DFT results

Compound & Symmetry & System & Theory & Remark & Result & experiment \\
\hline
CuO (copper monoxide) & No. 186 & under 2.5 GPa & AM05 & - & atomic volume 11 Å^3/atom & CuO (C2/c) at ambient pressure: volume 10.11 Å³/atom (diffraction) \\
ReWS2Te2 & No. 187 & in the VReS2Te2 lattice & rev-vdW-DF2 & - & density of electronic states g(E) within roughly 0.2 eV on either side of the Fermi level 0.468 states/eV per atom & - \\
orthorhombic NiGe & Pnma & +1.6% uniaxial strain along [100] & PBEsol & - & density of electronic states g(E) within roughly 0.2 eV on either side of the Fermi level 0.302 states/eV per atom; total energy per atom referenced to zero strain 1.416 meV per atom; uniaxial stress (tension positive) 2.257 GPa & - \\
NbZrSrBaO6 & No. 216 & - & r2SCAN & - & atomic volume 14 Å^3/atom & - \\
SbGaPAs & R3m & - & LDA & doubtful: it relaxed to a cell whose proportions differ from the given one's by over 8% & atomic volume 26 Å^3/atom & - \\
AgInS2 & Pmn21 & - & PBE & doubtful: it relaxed to a cell whose proportions differ from the given one's by over 8% & atomic volume 26 Å^3/atom & AgInS2 (R-3m): volume 19.76 Å³/atom (diffraction) \\
tetragonal RuNb & - & under 3 GPa & SevenNet-0 (machine-learned potential) & - & atomic volume 16 Å^3/atom & RuNb (P4/mmm) at ambient pressure: volume 15.88 Å³/atom (diffraction) \\
Nb2TiN3 & No. 164 & - & PBE & - & density of electronic states g(E) within roughly 0.2 eV on either side of the Fermi level 0.428 states/eV per atom & - \\
ordered GeS0.125Se0.875 & No. 8 & uniaxial strain ∥ [010]: -1.5% & rev-vdW-DF2 & - & calculated lowest direct bandgap 0.828 eV & - \\
In2Al7Ni6 & No. 146 & uniaxial strain ∥ [1-100]: -1.2% & PBE & - & unit-cell edge length a 7.056 Å; unit cell dimension c 15.25 Å; density 5.791 g/cc; ⟨d_NN⟩ 2.458 Å; minimum distance from Ni to its nearest neighbors 2.431 Å; longest center-to-vertex distance in the Ni coordination polyhedron 2.849 Å & - \\
β-gallium monosulfide & No. 194 & +1.5% equibiaxial strain in (0001) & GW (G0W0@PBE) & - & calculated band gap 2.2 eV & unstrained GaS (layered hexagonal, P63/mmc): band gap 2.52 eV (photoconductivity spectroscopy) \\
CuNiCo & No. 42 & - & optB88-vdW & doubtful: it includes the strain energy of another functional's geometry & ΔE_f 0.1 eV per atom & - \\
V2Hf2Si3Ge & No. 6 & +2.4% (001) biaxial strain, out-of-plane dimension fixed & PBE & - & density of electronic states g(E) within roughly 0.2 eV on either side of the Fermi level 0.635 states/eV per atom; total energy per atom referenced to zero strain 18.70 meV per atom; direction-averaged in-plane stress σ_ip (positive for tension) 7.474 GPa & - \\
ordered Sc0.8Al0.2N & No. 166 & - & PBE0 & - & calculated band gap 1.8 eV & - \\
RuSi2 & No. 225 & in the CoSi2 lattice & PBE & - & density of electronic states g(E) within roughly 0.2 eV on either side of the Fermi level 0.606 states/eV per atom; mean Fermi speed 6.398 10⁵ m/s; elastic tensor component C11 318.1 GPa; elastic tensor component C12 357.1 GPa; elastic tensor component C44 -43.81 GPa & - \\
LaAlO3 (lanthanum aluminium oxide) & No. 146 & - & PBEsol & - & ΔE_f -3.1 eV per atom & La2Al2O6 (R-3c): formation enthalpy -3588 kJ/mol (298 K) \\
PbSnSSe & Pmm2 & +2.4% shear strain between [100] and [010] & PBEsol & doubtful & total energy per atom referenced to zero strain 0.563 meV per atom; shear stress σ_s 0.324 GPa & - \\
Y8O8STe3 & P4/mmm & at 2 GPa & PBEsol & - & atomic volume 18 Å^3/atom & - \\
ordered Cd0.2Zn0.8S & No. 119 & - & B3LYP & - & calculated band gap 3.1 eV & Cd0.2Zn0.8S (alloy, F-43m): band gap 3.25 eV (film, 190 nm, optical absorption) \\
Sn2TiSi3O12 & No. 3 & - & PET-MAD-S 1.6 (machine-learned potential) & - & atomic volume 15 Å^3/atom & - \\
HfNI (hafnium nitride iodide) & - & two-dimensional (2D) nanosheet, biaxial strain ε_∥ = +2% & PET-OMat-S+D3(BJ) (machine-learned potential) & - & total energy per atom referenced to zero strain 10.74 meV per atom; mean in-plane stress (σ_xx + σ_yy)/2 (negative in compression) 4.181 N/m & - \\
ordered Ge0.75Si0.25 & No. 164 & +2% equibiaxial strain in (11-20) & LDA & - & lowest Γ-point phonon frequency excluding acoustic modes (imaginary reported as negative) 51.16 cm-1 & - \\
BaSrTi2O6 (BST 50/50) & No. 6 & +1.6% equibiaxial strain in (100) & PBEsol & doubtful & directional harmonic mean hole mass ⟨1/m_h*⟩⁻¹ 1.181 mₑ & - \\
Ti4PtAl7 & Pmmm & - & PET-OMat-S (machine-learned potential) & without LO-TO splitting & maximum zone-center phonon frequency (no LO-TO splitting) 351 cm-1 & - \\
GaAl2Sb2As & P3m1 & - & PET-OMAD-S (machine-learned potential) & without LO-TO splitting & maximum zone-center phonon frequency (no LO-TO splitting) 345 cm-1 & - \\
hexagonal GST225 & - & - & HSE06 & - & calculated lowest direct bandgap 0.546 eV & optical gap 0.5 eV (hexagonal) \\
MoW2NbS5Te3 & No. 6 & - & r2SCAN & - & density of electronic states g(E) within roughly 0.4 eV on either side of the Fermi level 0.314 states/eV per atom & - \\
Pb4SnSe5 & I4/mmm & - & LDA & - & atomic volume 28 Å^3/atom & - \\
CsCl-type ZnLa & No. 221 & - & PBE & - & density 6.357 g/cc; ⟨d_NN⟩ 3.260 Å; unit-cell edge length a 3.765 Å; average nearest-neighbor distance at the 8-coordinate Zn site 3.260 Å & a = 3.75 Å (B2 (CsCl type)) \\
MoZrN2 & No. 187 & - & r2SCAN & - & lowest Γ-point phonon frequency excluding acoustic modes (imaginary reported as negative) 97.15 cm-1 & - \\
MoW2S3Se3 & - & two-dimensional (2D) nanosheet, +1.2% in-plane uniaxial strain perpendicular to the shortest lattice vector & r2SCAN & - & total energy per atom referenced to zero strain 1.659 meV per atom; 2D uniaxial stress σ (positive in tension) 1.504 N/m & - \\
CoMnBa2O6 & No. 123 & - & SevenNet-0 (machine-learned potential) & - & lowest Γ-point phonon frequency excluding acoustic modes (imaginary reported as negative) -106.3 cm-1 & - \\